First-principles data

## ZrTaNb<sub>6</sub> (space group #38), strained +3.6% in shear between [001] and [010]
r2SCAN results
avg. NN distance r<sub>NN</sub>: 2.828 Å
shortest Nb–X distance (X in the first shell): 2.803 Å
longest Nb–X distance (X = first-shell neighbor): 3.573 Å

## Mg2Ag3Cd3 (space group P-6m2), -1.6% uniaxial strain along [1-100]
r2SCAN results
density of states N(E) averaged over approximately E<sub>F</sub> ± 0.2 eV: 0.293 states/eV per atom
strain energy: 1.591 meV/atom
applied uniaxial stress (σ > 0 for tension): -1.475 GPa

## Ba<sub>2</sub>Sc<sub>2</sub>O<sub>5</sub> (space group #123)
HSE06 results
calculated minimum direct energy gap: 2.985 eV

## Ba<sub>3</sub>Ga<sub>2</sub>O<sub>6</sub> (space group #139), under 20 GPa pressure
r2SCAN results
CBM effective mass: 0.50 m₀

## Rh<sub>8</sub>Cu (space group #139)
MS2 results
density of states N(E) averaged over approximately E<sub>F</sub> ± 0.2 eV: 1.574 states/eV per atom

## ZrTiO<sub>4</sub> (space group #113), +2% [001] uniaxial strain
TASK results
calculated band gap: 3.1 eV
experiment: unstrained ZrTiO4 (alloy, Pbcn): band gap 3.65 eV (diffuse reflectance at room temperature)

## IrHgO4 (space group P2/m)
HSE06 results
remark: doubtful: it includes the strain energy of another functional's geometry
heat of formation: -0.1 eV/atom

## C<sub>4</sub>O<sub>2</sub>Se<sub>4</sub> (space group #14), -0.75% (010) biaxial strain
PBEsol+D3(BJ) results
directional harmonic mean hole mass ⟨1/m<sub>h</sub>*⟩⁻¹: 3.772 m₀

## Li8In (space group I4/mmm)
PET-OMat-S (machine-learned potential) results
remark: doubtful: it relaxed to a cell whose proportions differ from the given one's by over 8%
heat of formation: -0.1 eV/atom

## Li<sub>3</sub>AsSSe<sub>3</sub> (space group #8)
r2SCAN results
directional harmonic mean hole mass ⟨1/m<sub>h</sub>*⟩⁻¹: 1.003 m₀

## V4N (space group Pm-3m)
PBEsol results
V/N: 12 Å^3/atom

## BaCaRuGaO<sub>6</sub> (space group #216)
SCAN results
remark: not the ground state; doubtful
directional harmonic mean hole mass ⟨1/m<sub>h</sub>*⟩⁻¹: 1.903 m₀

## Y3TaO7 (space group Cmcm), -2% biaxial strain in the (010) plane
r2SCAN results
V/N: 13 Å^3/atom
experiment: unstrained Y3TaO7 (C2221): volume 13.17 Å³/atom (diffraction)

## Mg2SnSiN4 (space group Aem2)
DD-PBE0 results
calculated band gap: 3.0 eV

## Sr<sub>10</sub>N<sub>4</sub>SeS<sub>3</sub> (space group #1), -3% (010) biaxial strain
AM05 results
directional harmonic mean hole mass ⟨1/m<sub>h</sub>*⟩⁻¹: 1.662 m₀

## Ru2CoPtNi2 (space group P4mm)
PBEsol results
K<sub>0</sub>: 278 GPa

## Au<sub>8</sub>Ag (space group #139), -1% [110] uniaxial strain
PBEsol results
density of states N(E) averaged over approximately E<sub>F</sub> ± 0.2 eV: 0.258 states/eV per atom

## Fe<sub>2</sub>Rh<sub>8</sub>Zn<sub>2</sub>SnPb<sub>3</sub> (space group #139), -0.8% [001] uniaxial strain
r2SCAN results
calculated band gap: 0.0 eV

## GaScO3 (space group R3m)
MACE-MPA-0 (machine-learned potential) results
V/N: 12 Å^3/atom

## K<sub>6</sub>Na<sub>6</sub>BiAs<sub>3</sub> (space group #8)
r2SCAN results
remark: doubtful
directional harmonic mean hole mass ⟨1/m<sub>h</sub>*⟩⁻¹: 0.426 m₀

## FeB-type HfSi (space group Pnma)
r2SCAN results
density of states N(E) averaged over approximately E<sub>F</sub> ± 0.4 eV: 0.252 states/eV per atom
G<sub>H</sub>: 102.8 GPa
E<sub>VRH</sub>: 253.8 GPa
ν<sub>VRH</sub>: 0.234
polycrystalline longitudinal elastic wave velocity v<sub>l</sub>: 5.407 km/s
v<sub>t</sub> (polycrystal): 3.185 km/s

## UAg<sub>2</sub>Si<sub>2</sub> (space group #139)
TASK results
density of states N(E) averaged over approximately E<sub>F</sub> ± 0.2 eV: 0.663 states/eV per atom
spin polarisation of the electronic states near the Fermi level: 70.21 %
highest spin magnetic moment among all atomic sites: 2.573 Bohr magnetons

## Co<sub>4</sub>NiVS<sub>8</sub> (space group #160), +3% (0001) biaxial strain
r2SCAN results
ε<sub>zz</sub> (z normal to the (0001) plane): -2.190 %

## MnCr<sub>5</sub> (space group #65)
SevenNet-l3i5 (machine-learned potential) results
V/N: 11 Å^3/atom

## PNO<sub>2</sub>F<sub>6</sub> (space group #12), under 2 GPa pressure
HSE06+D3 results
calculated band gap: 5.9 eV

## Pd<sub>8</sub>Sn<sub>2</sub>Bi (space group #12)
HSE06 results
density of states N(E) averaged over approximately E<sub>F</sub> ± 0.4 eV: 0.340 states/eV per atom

## TaMn2B (space group Cmcm)
MACE-MPA-0 (machine-learned potential) results
K<sub>0</sub>: 260 GPa

## Hf<sub>2</sub>Ge (space group #140), +0.5% [001] uniaxial strain
r2SCAN results
remark: doubtful
density of states N(E) averaged over approximately E<sub>F</sub> ± 0.2 eV: 0.363 states/eV per atom

## TiCoCuAl (space group F-43m)
EAM (force field) results
frequency of the lowest Γ-point optical mode (negative values denote imaginary frequencies): 163.2 cm-1

## cubic Laves phase NbCo<sub>2</sub>, -2.4% [111] uniaxial strain
PET-MAD-S 1.6 (machine-learned potential) results
strain energy: 7.257 meV/atom
applied uniaxial stress (σ > 0 for tension): -8.145 GPa

## In<sub>4</sub>SiS<sub>4</sub> (space group #9)
SevenNet-l3i5 (machine-learned potential) results
V/N: 27 Å^3/atom

## IrIn<sub>2</sub>BiO<sub>8</sub> (space group #65), +0.8% (001) biaxial strain
r2SCAN results
lattice parameter a: 6.800 Å
unit-cell edge length b: 6.983 Å
c: 6.525 Å
density: 8.135 g/cc
avg. NN distance r<sub>NN</sub>: 2.021 Å
shortest In–X distance (X in the first shell): 2.123 Å